Calculated properties

Gd₃SbO₃ (space group C2/m) / r2SCAN meta-GGA / incompressibility 101 GPa
double perovskite Ba2MgWO6 (space group Fm-3m) / r2SCAN+rVV10 / incompressibility 141 GPa [measured: bulk modulus 137 GPa (powder, high-pressure equation of state)]
L12 TaCo3 (space group Pm-3m) / r2SCAN meta-GGA / incompressibility 251 GPa
NbO (space group Pm3̄m) / r2SCAN meta-GGA / incompressibility 260 GPa